DFT-PBE gives monoclinic FeCo₂NiB₄ (space group Pm) (at 16 GPa) a lattice parameter along the a axis of 3.879 Å, a cell length b of 3.008 Å, a lattice parameter c of 5.107 Å, a ρ of 7.682 g/cm3, a nearest-neighbor distance averaged over all atoms of 1.935 Å and a min. Fe–1NN distance of 2.058 Å.
SevenNet-l3i5 (machine-learned potential) predicts that trigonal LaAl₂Pb₂ (space group P-3m1) has a minimum optical phonon frequency ω_min at the Γ point (imaginary modes negative) of 44.63 1/cm.
DFT-PBEsol predicts that orthorhombic SnGe₃Si₂N₈ (space group Imm2) has a largest Si–ligand distance in the first coordination shell of 1.966 Å.
WC predicts that cubic CoTi (space group Pm-3m) has an enthalpy of formation of -0.42 eV atom⁻¹. Experiment gives it a formation enthalpy of -82.6 kJ/mol (298 K, direct synthesis calorimetry).
DFT-PBE gives InGaAl2N4 (space group P-42m) (at 2.5 GPa) a minimum optical phonon frequency ω_min at the Γ point (imaginary modes negative) of 152.1 1/cm.
DFT (LDA) predicts that wurtzite gallium(III) arsenide (space group P6₃mc) has a V/N of 22.3 Å^3/atom. As measured, GaAs (F-43m) has a volume of 22.59 Å³/atom (diffraction).
PET-OMAD-S (machine-learned potential) gives hexagonal AuCu₃Sn₄ (space group P-6m2) a c44 of 42.73 GPa, a Poisson's ratio (Hill) of 0.327, a longitudinal acoustic velocity (polycrystalline average) of 3.724 km s⁻¹, a polycrystalline transverse sound velocity of 1.888 km s⁻¹ and a Debye temperature from elastic wave velocities of 235.1 K.
rev-vdW-DF2 predicts that rhombohedral PbSnI₆ (space group R3) has a reciprocal of the direction-averaged inverse hole effective mass of 0.930 m₀.
DFT-r2SCAN predicts that trigonal Ga₂AlAs₂Sb (space group P3m1) has a c33 of 138.5 GPa, a c44 of 36.28 GPa, a Poisson's ratio (Hill) of 0.243, an empirically predicted hardness H_V of 6.251 GPa, a longitudinal acoustic velocity (polycrystalline average) of 5.001 km s⁻¹ and a polycrystalline transverse sound velocity of 2.913 km s⁻¹.
DFT (LDA) predicts that tetragonal lithium hydroxide (space group P4/nmm) (biaxially strained by +1% in the (001) plane) has a reciprocal of the direction-averaged inverse hole effective mass of 1.680 m₀, a strain-induced change in total energy of 0.391 meV per atom and a half-trace of the in-plane stress tensor (compression negative) of 0.823 GPa.
DFT-r2SCAN gives monoclinic ZrSnO₄ (space group C2) (biaxially strained by +0.5% in the (001) plane) (remark: doubtful) a reciprocal of the direction-averaged inverse hole effective mass of 3.537 m₀.
DFT-r2SCAN gives tetragonal Zn₃S₂Te (space group I-4m2) ((001) biaxial strain, ε_∥ = -4.5%, ε_⊥ = 0) (remark: without LO-TO splitting) a highest optical phonon frequency at Γ of 346 1/cm.
DFT-r2SCAN predicts that CdSb-type zinc monoantimonide (+2% [100] uniaxial strain) (remark: without LO-TO splitting) has a highest optical phonon frequency at Γ of 197 1/cm. Experimentally, unstrained ZnSb (orthorhombic, Pbca) has a highest zone-centre phonon of 195 cm⁻¹ (single crystal, infrared reflectivity).
DFT-r2SCAN predicts that tetragonal scandium niobate (space group P-4m2) (in the YNbO₄ lattice) has a nearest-neighbor distance averaged over all atoms of 2.028 Å and an average nearest-neighbor distance at the 4-coordinate Sc site of 2.075 Å.
HSE06@PBE gives vacancy-ordered double perovskite Cs2PbCl6 (space group Fm-3m) a calculated VBM–CBM gap of 2.55 eV.
MACE-MPA-0 (machine-learned potential) predicts that tetragonal La₂FeAlO₆ (space group I4/m) (remark: without LO-TO splitting) has a highest optical phonon frequency at Γ of 584 1/cm.
DFT-PBE predicts that Cu (space group Fm-3m) (+1.5% biaxial strain in the (110) plane) (remark: doubtful) has a min. Cu–1NN distance of 2.538 Å and an out-of-plane strain ε_⊥ for the (110) orientation of -1.171 %.
DFT-r2SCAN gives rhombohedral Na₄HgSb₂ (space group R-3m) (remark: doubtful) an average high-frequency dielectric constant of 6.274 and a n_∞ (orientational average) of 2.505.
DFT-PBEsol predicts that tetragonal SrCa₆Cd (space group P4/mmm) (biaxially strained by -0.8% in the (001) plane) has a V/N of 37.4 Å^3/atom.
PET-OMat-S (machine-learned potential) predicts that Ba2MgOsO6 (space group Fm-3m) (at 3 GPa) has a V/N of 13.3 Å^3/atom.
PET-OMat-S (machine-learned potential) predicts that C5SiN8 (space group R-3m) has a c44 of 97.98 GPa, a Poisson's ratio (Hill) of 0.245, an empirically predicted hardness H_V of 23.20 GPa, a longitudinal acoustic velocity (polycrystalline average) of 11.53 km s⁻¹, a polycrystalline transverse sound velocity of 6.702 km s⁻¹ and a Debye temperature from elastic wave velocities of 1161 K.
DFT-r2SCAN predicts that rhombohedral sodium metaphosphate (space group R-3c) (biaxially strained by -1.5% in the (0001) plane) has an out-of-plane strain ε_⊥ for the (0001) orientation of 1.251 %.
DFT-PBEsol gives rock-salt SnSb (space group Fm-3m) a Poisson's ratio (Hill) of 0.294, a longitudinal acoustic velocity (polycrystalline average) of 3.707 km s⁻¹, a polycrystalline transverse sound velocity of 2.002 km s⁻¹ and a Debye temperature from elastic wave velocities of 218.9 K. Experimentally, SnSb (rhombohedral, incommensurately modulated superlattice, R-3m) has a Debye temperature of 208 K (calorimetric, specific heat).
WC gives trigonal ordered Cd₀.₅Zn₀.₅Se (space group P3m1) (biaxially strained by +0.5% in the (0001) plane) a minimum optical phonon frequency ω_min at the Γ point (imaginary modes negative) of 29.77 1/cm.